Within PBEsol, Th3Y (space group #221) is found to have a mean atomic volume of 30.6 Å³/atom.
Within PBE+D3(BJ), WSSe (space group P-3m1) is found to have a mean atomic volume of 18.6 Å³/atom.
Within PBE+D3(BJ), Al4Ga2As3Sb3 (space group #6) is found to have a mean atomic volume of 25.9 Å³/atom.
Within PET-OMat-S (machine-learned potential), barium digermanide (space group #70) is found to have a mean atomic volume of 28.7 Å³/atom. Measurements on BaGe2 (I41/amd) find a volume of 27.76 Å³/atom (diffraction).